| Formula | Space group | Case | Method | Remark | Mean electron effective mass [m_e] | measured |
|---|---|---|---|---|---|---|
| GaAlAsP | Cm | +1.5% uniaxial strain along [100] | LAK | - | 0.41 | - |
| tetragonal ordered Hf0.75Zr0.25O2 | P-4m2, #115 | - | AM05 | - | 0.91 | - |
| orthorhombic AgNa3S2 | Ibam, #72 | (001) plane strained biaxially by +1% | DFT (PBE) | - | 0.39 | - |
| Na2Zn2O3 | P21/c | -2.4% biaxial strain in the (100) plane | DFT (PBEsol) | - | 0.24 | - |
| 21R-SiC | R3m | +4.5% shear strain between [11-20] and [1-100] | GFN1-xTB (tight binding) | - | 0.57 | unstrained SiC (α, P63mc): electron mass 0.6 m_e (averaged effective mass) |
| monoclinic ordered Sn0.5Si0.5O2 | P21/c, #14 | (001) plane strained biaxially by -2.4% | DFT (PBEsol) | - | 0.30 | - |
| 8H-zinc(II) sulfide | - | pressure: 6 GPa | DFT (PBEsol) | - | 0.18 | ZnS (F-43m) at ambient pressure: electron mass 0.2 m_e (infrared cyclotron resonance in pulsed fields) |
| tetragonal Ti2MgSrO6 | I4mm, #107 | - | rSCAN | doubtful | 1.02 | - |
| trigonal ordered Cs0.5Li1.5O | P-3m1, #164 | - | DFT (PBE) | - | 0.49 | - |
| Pb3GeTe4 | Cm | at 3 GPa | rev-vdW-DF2 | - | 0.23 | - |
| WMoS3Se | Cm | - | r²SCAN+D3(BJ) | doubtful | 0.59 | - |
| monoclinic ordered Sn0.2Ge0.4Si0.4 | Cm, #8 | (001) plane strained biaxially by +0.5% | DFT (PBEsol) | doubtful: the gap is so narrow that the bands may be inverted | 0.15 | - |